VAu (P4/nmm); r2SCAN; magnetic moment per atom: 0.4 μB/atom
Sr<sub>4</sub>ZnCuO<sub>6</sub> (#12); r2SCAN; lowest optical phonon frequency at Γ (imaginary shown as negative): 105.4 cm-1
SbRh<sub>3</sub> (#221), -2.4% biaxial strain in the (001) plane; LDA (remark: without LO-TO splitting); maximum zone-center phonon frequency (no LO-TO splitting): 257 cm-1
V<sub>2</sub>Te (#139); TM; ΔH<sub>f</sub>: 0.0 eV atom⁻¹
Sn<sub>3</sub>NO<sub>4</sub>F<sub>3</sub> (#146), at 2.5 GPa; HSE06; density: 4.569 g/cm³; mean distance to the closest neighbouring atom: 1.764 Å; shortest O nearest-neighbour distance: 1.241 Å; distance from oxygen to the furthest atom in its first coordination sphere: 2.106 Å
H<sub>2</sub>HgNCl (#51), +0.5% uniaxial strain along [010]; r²SCAN+D3(BJ); average volume per atom: 15 Å3/atom
RhClBr<sub>2</sub> (#12); MACE-MPA-0+D3(BJ) (machine-learned potential); Voigt–Reuss–Hill shear modulus: 14.41 GPa; modulus of elasticity (Hill average): 37.04 GPa; highest zone-center phonon frequency of the computed cell: 275.9 cm-1; Poisson's ratio (Voigt–Reuss–Hill average): 0.286
CsICl2 (P63/mmc); SCAN+rVV10; average volume per atom: 51 Å3/atom [measured: CsICl2 (R-3m): volume 35.27 Å³/atom (diffraction)]